First-principles data

Within SevenNet-0 (machine-learned potential), CoMn7 [R-3m] is found to have a volume per atom of 11.0 Å³ per atom.
Experiment gives unstrained BiBa2SbO6 (R-3) a volume of 15.66 Å³/atom (diffraction). Within vdW-DF2, rhombohedral BiBa2SbO6 (-1% biaxial strain parallel to (0001)) is found to have a volume per atom of 16.8 Å³ per atom.
Au2Cu2Ni5 [Immm] (-2% biaxial strain parallel to (001)) was studied in EAM (force field), where its volume per atom equals 12.2 Å³ per atom.
Within GFN1-xTB (tight binding), Ru8Ta [I4/mmm] (+0.5% [001] uniaxial strain) is found to have a volume per atom of 14.1 Å³ per atom.